Simulation summary

According to r2SCAN+rVV10, the perovskite YGaO3(010) surface (#62) has an IP of 6.54 eV. According to DFT (r2SCAN), RbLa4As2Te3 (#166) has a shear modulus G of 26 GPa and a Young's modulus of elasticity of 64 GPa. At the DFT (r2SCAN) level, Ag2MgSn3Se2S6 (#166) shows a bulk modulus B of 62 GPa. According to DFT (r2SCAN), La6WO12 (#148) has a mass density of 6.60 g/cm3, an energy above the convex hull of competing phases of -15 meV/atom and an E_coh per atom of 6.95 eV/atom. At the r2SCAN+rVV10 level, In19P14Te7 (#157) shows a magnetization M of 0.00 μ_B/atom. At the r2SCAN+rVV10 level, Li2MgGeTe4 (#121) (remark: with most of the surface rearranged) shows a ⟨γ⟩_Wulff of 0.41 J m⁻², a Wulff area fraction of the main facet family of 69 %, a Wulff shape flatness of 1.01, an elongation ratio of the Wulff shape of 1, a Wulff crystal sphericity of 0.92 and a formation energy of a 5-nanometer particle of -0.594 eV/atom. According to DFT (r2SCAN), Na4GaVN4 (#14) has a magnetization M of 0.00 μ_B/atom. At the DFT (r2SCAN) level, the Cs2KYH6(102) surface (#123) (remark: perhaps lowered by a distortion) shows a surface energy γ of 0.20 J m⁻². According to DFT (r2SCAN), Pd11Ag24Te (#8) has a ΔE_f of -0.07 eV/atom. At the r2SCANh level, Gd2Si2O7 (#12) shows a theoretical band-gap energy of 6.10 eV. At the r2SCAN+U+rVV10 level, the Na2Co5O10(010) surface (#11) shows an IP of 3.62 eV. At the r2SCAN+rVV10 level, Tl2ReTc3O16 (#2) shows a mass density of 5.32 g/cm3, an energy above the convex hull of competing phases of 21 meV/atom and an E_coh per atom of 4.96 eV/atom. According to DFT (r2SCAN), the CaLuAlO4(210) surface (#62) (remark: perhaps lowered by a distortion) has a surface energy γ of 1.52 J m⁻². According to an optimally tuned hybrid with spin-orbit coupling, InTe (#187) has a theoretical band-gap energy of 1.14 eV. Measurements on InTe (I4/mcm) find a band gap of 0.22 eV (polycrystal, optical absorption). According to DFT (PBEsol), BeAl2O4 (#227) has a shear modulus G of 156 GPa and a Young's modulus of elasticity of 377 GPa. In experiments on BeAl2O4 (chrysoberyl, Pnma), the shear modulus is 160 GPa (single crystal, 298 K, isotropic average). In experiments on BeAl2O4 (alexandrite, Pnma), the Young's modulus is 451 GPa. According to r2SCAN+rVV10, LiMoO2(AsO4) (#33) has a mass density of 4.51 g/cm3, an energy above the convex hull of competing phases of 20 meV/atom and an E_coh per atom of 4.98 eV/atom. Experiment gives it a density of 4.43 g/cm³ (X-ray density).